First-principles data

[r2SCAN meta-GGA] Ca2Fe2As3P in Pm: volume = 20 Å3/atom
[r2SCAN meta-GGA] SrPtAs2O5 in P21/c: volume = 16 Å3/atom
[r2SCAN+rVV10] rubidium magnesium tin telluride Rb2MgSnTe4 in I-42m: volume = 36 Å3/atom
[r2SCAN+rVV10] ErYO2(SeO4) in P-1: volume = 13 Å3/atom
[r2SCAN meta-GGA] beryllium rhenium nitride BeReN3 in C2/m: volume = 23 Å3/atom
[r2SCAN meta-GGA] indium rhodium titanium oxide InRhTiO5 in P21/c: volume = 11 Å3/atom
[r2SCAN+rVV10] cadmium indium tin antimonide CdIn2SnSb4 in I-42m: volume = 35 Å3/atom
[optB86b-vdW] intermetallic Co2RhZn2 in I4/mmm: volume = 12 Å3/atom
[r2SCAN+U] iron vanadium oxide FeVO4 in I-4: volume = 22 Å3/atom; vs measured: FeVO4 (Cmcm): volume 11.86 Å³/atom (diffraction)
[r2SCANh] Cs9In5Si7O26 in R3: volume = 17 Å3/atom
[r2SCAN meta-GGA] strontium yttrium gallium telluride SrYGaTe4 in I4/mcm: volume = 32 Å3/atom
[r2SCAN+U+rVV10] AuCr2SbO4 in P1: volume = 14 Å3/atom
[r2SCAN meta-GGA] titanium manganese antimonide Ti5MnSb3 in P63/mcm: volume = 18 Å3/atom
[r2SCAN meta-GGA] barium nickel nitride BaNiN in P42/mmc: volume = 19 Å3/atom; vs measured: BaNiN (Pnma): volume 19.89 Å³/atom (diffraction)
[r2SCAN+rVV10] Zr3P6O17F8 in P21/m: volume = 14 Å3/atom
[r2SCAN meta-GGA] aluminum titanium nitride AlTi3N5 in Cmcm: volume = 9 Å3/atom